Simulation summary

When triclinic Mg4ZnSSe4 (No. 1) is calculated with GGA-PBEsol, the average electron effective mass is 0.18 m0.

We ran GGA-PBEsol on the point defect Li_{Pd} in monoclinic MgRh2PdB (No. 10) (1 out of 6) and found that its N(E) within ~0.4 eV of EF is 0.703 states/eV per atom.

When tetragonal silicon disulfide (No. 122) is calculated with GGA-PBEsol, the absorption edge at α = 10 μm⁻¹ is 3.760 eV, the optical reflectance for 589 nm light is 20.95 %, the n(589 nm) is 2.688, the optical constant k at λ = 589 nm is 0.000, the n(193 nm) is 2.347 and the optical constant k at λ = 193 nm is 2.096.

We ran GGA-PBEsol on a (100)-oriented surface of orthorhombic Cs2SnBrI3 (No. 71) (5.8 Å thick layer) (remark: doubtful: the k-mesh, or the interpolation on it, may be too coarse) and found that its surface energy σ is 0.1 J/m^2.

When cubic ordered MgSe0.75S0.25 (No. 221) is calculated with GGA-PBEsol, the static dielectric constant is 19.

We ran rMS-RPBEl on a (010)-oriented surface of orthorhombic HPbOI (No. 62) (10.4 Å thick layer) and found that its electron affinity is 2.2 eV.

When a (10-10) thin film of Ba2TiMnSe6 (thickness ≈ 12 Å, Te substituted for the outermost Se) is calculated with r²SCAN, the work function φ is 4.2 eV.

When the point defect Cd_{Mn} in monoclinic V3CrMn (No. 15) (1 out of 6) is calculated with GGA-PBEsol, the substitution energy E_sub is 2.8 eV.

We ran MACE-MPA-0 (machine-learned potential) on monoclinic NiPtBi3 (No. 11) and found that its ΔHf is -0.1 eV/atom.

We ran HSE on the point defect O_{i}× in trigonal Ti6Bi2N (No. 164) (27-atom host supercell) and found that its N(E) within ~0.4 eV of EF is 0.680 states/eV per atom.

When the point defect Au_{Pd} in trigonal Sc3Pd2Al3Si (No. 157) (1 out of 12) is calculated with HSE, the N(E) within ~0.4 eV of EF is 0.341 states/eV per atom.

When the point defect Bi_{Ge} (next to 2 Ge and 2 Sn) in monoclinic ordered Sn0.5Ge0.5 (No. 8) (1 out of 18) is calculated with GGA-PBEsol, the N(E) within ~0.4 eV of EF is 0.157 states/eV per atom.

When orthorhombic Ta5Ni (No. 65) is calculated with GGA-PBEsol, the volume per atom is 16 Å^3/atom.

When As substituting for Se (site 1 of 2) in Tl2Hg3Se4 (C2/c) (1 in 16) is calculated with r²SCAN, the calculated maximum gap around the Fermi energy is 1.166 eV and the calculated energy gap between occupied and unoccupied states is 0.000 eV. Experimentally, undoped Tl2Hg3Se4 (C2/c) has an optical gap of 1.57 eV (at an unstated temperature).

We ran r2SCAN+D3(BJ)+SOC on a (010)-oriented surface of monoclinic CaBiS2Br (No. 12) (6.0 Å thick layer) (remark: doubtful: it includes the strain energy of another functional's geometry) and found that its surface energy σ is 0.7 J/m^2.

We ran GGA-PBEsol on cubic TiVMoCo (No. 216) (remark: doubtful) and found that its average Fermi velocity is 2.422 10⁵ m/s.